DFT results

Formula, Space group, Case, expt., Functional, Volume [Å³/atom]
La2Sb, "I4/mmm, No. 139", -, volume 32.32 Å³/atom (diffraction), MACE-MPA-0 (machine-learned potential), 33
K3Au2Br5, "I4/mmm, No. 139", -, -, MACE-MPA-0 (machine-learned potential), 31
2H-BaNiO3, -, (0001)-plane biaxial strain: +2%, unstrained BaNiO3 (P63/mmc): volume 13.20 Å³/atom (diffraction), PBEsol, 13
orthorhombic-I ZrO2, -, (001)-plane biaxial strain: -1.6%, "unstrained ZrO2 (P21/c): volume 11.73 Å³/atom (298 K, diffraction)", rigid-ion Morse (force field), 11
C6H18Cl4P2Si, P21/c, at 0.5 GPa, "C6H18Cl4P2Si (P21/c) at ambient pressure: volume 11.17 Å³/atom (120 K, diffraction)", HSE06+D3, 11
Ga3Al5PAs7, R3m, at 1.5 GPa, -, r2SCAN, 22
Mg2ZnAl, "P63/mmc, No. 194", -, -, r2SCAN, 19
CsLi3Ta4O12, "Im-3, No. 204", -, -, N12, 11